C at the N position (site 1 of 6) in indium gallium aluminum nitride InGaAl₄N₆ in Cm (site fraction 1/24) was studied in r²SCAN+rVV10, where its substitution energy equals 4.79 eV.

Within DFT (r2SCAN), the (010) Ti₂NbCN₂ surface in Imm2 (8.6 Å thin film) is found to have a surface energy of 1.60 J/m2.

In at the Sn position in barium tin titanium oxide Ba₂SnTiO₆ in Fm3̄m (site fraction 1/4) was studied in DFT (LDA), where its computed widest gap near the Fermi level equals 2.865 eV and its computed gap between filled and empty levels equals 0.000 eV.

Within PBE+D3, a neutral N interstitial in InGaN2 in Cm (36-atom cell, from the pure elements) (remark: doubtful: it includes the strain energy of another functional's geometry) is found to have a defect formation energy of 3.58 eV.

2H-CuScO2 in P63/mmc was studied in DFT-PBEsol, where its lattice constant a equals 3.199 Å, its lattice constant c equals 11.36 Å, its density equals 4.635 g/cm³, its mean distance to the nearest neighbour equals 1.898 Å and its shortest distance between two atoms equals 1.829 Å. In experiments on it, a = 3.217, c = 11.405 Å (200 K, diffraction).

FeC₂N₂Te₂ in C2/m was studied in DFT (LDA) (remark: doubtful), where its mean electron mass equals 0.49 m_e.

The (10-10) surface of TiCrC2 in R-3m (5.1 Å film) was studied in DFT-PBEsol (remark: doubtful), where its density of states within about 0.2 eV of the Fermi level equals 0.682 states/eV per atom.

Within PW91, the neutral Si vacancy (next to 9 Si, 3 Ti and 2 W) in titanium tungsten silicide TiWSi₄ in F222 (36-atom simulation cell, with respect to the elemental phases) (remark: doubtful: it includes the strain energy of another functional's geometry) is found to have a defect formation energy of 1.21 eV.

Within DFT-PBEsol, a neutral Zn vacancy in zinc blende ZnS in F-43m (32-atom cell) (remark: doubtful: the moment doesn't fit the electron count, so bands are partly filled on this k-mesh) is found to have a net spin moment of the cell of 0.734 μB and a largest spin moment on one atom of 0.060 μB.

Within LAK, the (100) surface of LaCuOSe in P4/nmm (6.0 Å film) (remark: doubtful: it includes the strain energy of another functional's geometry) is found to have a surface energy of 0.81 J/m2.

KF in Fm-3m was studied in DFT (r2SCAN) (remark: doubtful), where its hole mass (harmonic mean over directions) equals 2.885 m_e.

Within DFT-PBEsol, InScO3 in R32 is found to have a volume of 12.2 Å³/atom.